PBE0 gives rocksalt LaTe in Fm-3m a mean atomic volume of 34 A^3/atom. In experiments on it, the volume is 33.22 Å³/atom (diffraction). r2SCAN+D3 gives antifluorite Na2S a mean atomic volume of 22 A^3/atom. Experiment gives Na2S (Fm-3m) a volume of 23.39 Å³/atom (diffraction).